AlBN2 in Pm, +2% axial strain along [100] at fixed cross-section / RS-DDH / computed E_gap 3.38 eV
BaSr3I4Br4 in Pm / GGA-PBEsol / volume 33.0 Å3/atom
MgZn3SSe3 in Cm / r2SCAN meta-GGA (remark: without LO-TO splitting) / highest optical phonon frequency at Γ 341 cm⁻¹
SrTiCl6 in R-3m / HSE06+BSE / ground-state direct-exciton binding energy 2.442 eV / spectral position of the lowest-energy bright exciton 1.850 eV
Al3P2As in P3m1, uniaxially strained by +1.5% along [1-100] / GFN1-xTB (tight binding) / volume 21.6 Å3/atom
MgLi2SnSe4 in I-4 / HSE06 hybrid DFT / volume 25.8 Å3/atom
Ga3AlPN3 in Pm / HSE06 hybrid DFT / computed E_gap 0.50 eV
ScInSe2 in P63/mmc, lattice fixed to that of ScInS2 / HSE03 (remark: without LO-TO splitting) / highest optical phonon frequency at Γ 330 cm⁻¹
Zr2Ti2BiSb in I4mm / r2SCAN+SOC / volume 21.1 Å3/atom
Lu2N in P-3m1 / HSE06 hybrid DFT / volume 19.2 Å3/atom
tin(IV) sulfide in Pa-3 / r2SCAN meta-GGA / formation enthalpy -0.20 eV atom⁻¹; vs observed: SnS2 (hexagonal, P-3m1): formation enthalpy -153.6 kJ/mol (298.15 K)
SrMgAgSn2 in F222 / r2SCAN meta-GGA / volume 26.5 Å3/atom
CsKAsF6 in P3m1 / SevenNet-0 (machine-learned potential) / bulk modulus B_0 14 GPa
CaSnTe2 in P4/mmm, -4.5% isotropic strain within the (001) plane / SOGGA11 / computed E_gap 0.00 eV
Sc5In3N8 in Immm / r2SCAN meta-GGA / formation enthalpy -1.30 eV atom⁻¹
V3IrRh2 in C2/m / GGA-PBEsol / bulk modulus B_0 272 GPa
Ba2Mg2P2O in I4/mmm / GGA-PBEsol / formation enthalpy -1.46 eV atom⁻¹
NiCu3In2 in P-3m1, (10-10) biaxial strain, ε_∥ = +2.4%, ε_⊥ = 0 / GGA-PBEsol / lowest zone-center optical phonon frequency (negative if imaginary) 60.38 cm⁻¹
anti-CdI2-type Ti2O in P-3m1, +3% shear strain between [11-20] and [1-100] / BEEF-vdW / lowest zone-center optical phonon frequency (negative if imaginary) 151.8 cm⁻¹
Ti2Rh in Fd-3m / RPA@PBEsol (remark: doubtful: it includes the strain energy of another functional's geometry) / formation enthalpy 0.06 eV atom⁻¹
KLa2NbO6 in C2/m, +1% isotropic strain within the (001) plane / HSE06 hybrid DFT / volume 15.9 Å3/atom
LaPdGaSi in R3m / optB88-vdW / mean density of states in a window of roughly ±0.2 eV centred on E_F 0.449 states/eV per atom / avg. Fermi velocity v_F 5.288 10⁵ m/s
ZrNb2C2 in R-3m / MACE-MPA-0 (machine-learned potential) / formation enthalpy -0.66 eV atom⁻¹
KLiPdCl6 in P312 / GGA-PBEsol / Debye temperature derived from elastic moduli 181.2 K
CuPt-ordered Ga2AsSb, (0001) biaxial strain, ε_∥ = +3%, ε_⊥ = 0 / r2SCAN meta-GGA / mean density of states in a window of roughly ±0.2 eV centred on E_F 0.025 states/eV per atom / strain energy 20.18 meV atom⁻¹ / average in-plane normal stress (+ tensile, − compressive) 3.883 GPa
CaPtZn2 in P4/mmm / MACE-MPA-0 (machine-learned potential) / Voigt–Reuss–Hill shear modulus 24.14 GPa / polycrystalline Young's modulus (Hill) 65.04 GPa / C11 101.6 GPa / C12 73.48 GPa / C13 49.00 GPa / C33 97.35 GPa
wurtzite cadmium telluride, +1% isotropic strain within the (11-20) plane / PBEsol+D3(BJ) / volume 33.5 Å3/atom; vs observed: unstrained CdTe (F-43m): volume 34.01 Å³/atom (diffraction)
Mo2IrNi in Pmmm / SCAN / mean density of states in a window of roughly ±0.2 eV centred on E_F 0.652 states/eV per atom / avg. Fermi velocity v_F 4.022 10⁵ m/s
MgCd2Hg2Se5 in I-4m2 / HISS / bulk modulus B_0 54 GPa
ScSeF in C2/m / GW (G0W0@r2SCAN) / computed E_gap 3.27 eV
Fe5Al2 in R-3m / SevenNet-0 (machine-learned potential) / bulk modulus B_0 141 GPa
MoRh in P4/mmm / PET-OMAD-S (machine-learned potential) / volume 14.2 Å3/atom